First-principles data

1. YbH₄P₂ (No. 141): HSE06 volume 16 Å³ per atom
2. Co₃PtCu (No. 160), under 2.5 GPa pressure: r2SCAN volume 12 Å³ per atom
3. TiPtO₄ (No. 44): rev-vdW-DF2 volume 11 Å³ per atom
4. A-type Eu₂O₃: r2SCAN volume 14 Å³ per atom [observed: Eu2O3 (Ia-3): volume 16.05 Å³/atom (diffraction)]
5. ordered Cd₀.₂Zn₀.₈Se₀.₂Te₀.₈ (No. 8): PBEsol (remark: doubtful: it relaxed to a cell whose proportions differ from the given one's by over 8%) volume 28 Å³ per atom
6. CuCN (No. 183): PET-MAD-S 1.6+D3(BJ) (machine-learned potential) (remark: doubtful: it relaxed to a cell whose proportions differ from the given one's by over 8%) volume 14 Å³ per atom
7. Ca₂SnO₄ (No. 55), +3% (001) biaxial strain: HSE06 volume 14 Å³ per atom [observed: unstrained Ca2SnO4 (Pbam): volume 13.02 Å³/atom (diffraction)]
8. ordered In₀.₂Ga₀.₈P₀.₆Sb₀.₄ (No. 44), +0.8% uniaxial strain parallel to [001]: r2SCAN volume 25 Å³ per atom
9. POF (P41212): PBEsol volume 15 Å³ per atom
10. Gd₂Ti₂O₇ (No. 12): CHGNet 0.3.0 (machine-learned potential) volume 16 Å³ per atom
11. CH₄ (No. 217): vdW-DF volume 11 Å³ per atom
12. PtAuPb₂ (No. 164): LDA volume 23 Å³ per atom
13. VTaFe4 (F-43m): r2SCAN volume 13 Å³ per atom
14. Ba4ZrTaRu2O12 (R-3m), -1% biaxial strain in the (0001) plane: r2SCAN volume 14 Å³ per atom
15. V₄Nb (No. 166): MACE-MPA-0 (machine-learned potential) volume 14 Å³ per atom
16. Co₃Ag₂Cu₂ (No. 8): EAM (force field) volume 13 Å³ per atom
17. Ne (No. 229): PET-OMat-S+D3(BJ) (machine-learned potential) volume 21 Å³ per atom
18. Ni₃Cu₂Ga (No. 65), +2% uniaxial strain parallel to [001]: r2SCAN volume 11 Å³ per atom
19. C₈H₆BrN₃O₂ (No. 2), under 1 GPa pressure: r2SCAN+D3(BJ) volume 10 Å³ per atom [observed: C8H6BrN3O2 (P-1) at ambient pressure: volume 11.27 Å³/atom (298 K, diffraction)]
20. Na₂CrO₄ (No. 148), +1% (0001) biaxial strain: LDA volume 14 Å³ per atom [observed: unstrained Na2CrO4 (Cmcm): volume 13.84 Å³/atom (diffraction)]
21. O3-NaScO₂: PBEsol volume 12 Å³ per atom [observed: volume 11.77 Å³/atom (diffraction)]
22. BaFeS2O8 (P-3m1), -1.5% uniaxial strain along [0001]: r2SCAN volume 14 Å³ per atom
23. Pt₃Ni₄Ge₄ (No. 156): PBEsol volume 14 Å³ per atom
24. ordered MgSe₀.₅S₀.₅ (No. 115), -1% uniaxial strain parallel to [100]: PBEsol volume 24 Å³ per atom
25. chalcopyrite ZnSnAs₂, +0.8% uniaxial strain parallel to [110]: r2SCAN volume 25 Å³ per atom [observed: unstrained ZnSnAs2 (I-42d): volume 25.04 Å³/atom (diffraction)]
26. RhCo₃N (No. 221): SCAN+rVV10 volume 11 Å³ per atom
27. ordered Ba₁.₅Ca₀.₅Ti₂O₅ (No. 139): PBEsol volume 14 Å³ per atom
28. Ni₅CdP (No. 123): HSE06 volume 12 Å³ per atom
29. Mn3Ru4Zn (R-3m): PET-OMat-S (machine-learned potential) volume 13 Å³ per atom
30. BeCu₂PbSe₄ (No. 121): PET-OMAD-S (machine-learned potential) volume 22 Å³ per atom
31. TlSeS (No. 14): MACE-MPA-0+D3(BJ) (machine-learned potential) volume 28 Å³ per atom
32. Pt₅InGe (No. 123): LDA volume 16 Å³ per atom